PBEsol+D3(BJ) gives alpha-AgGaO2 (space group R-3m, #166) (under +1.5% shear between [11-20] and [0001]) a computed electronic band gap of 0.71 eV. As measured, unstrained AgGaO2 (3-layer polytype, R-3m) has a band gap of 2.5 eV (powder, diffuse reflectance). DFT (PBEsol) gives NaAg3ZrSe4 (space group P-43m) a computed electronic band gap of 1.12 eV. DFT (PBEsol) predicts that In4NAs3 (space group P3m1) (at 6 GPa) has a computed electronic band gap of 0.00 eV. WC gives Mg2Zn2SeS3 (space group C2, #5) a computed electronic band gap of 2.35 eV.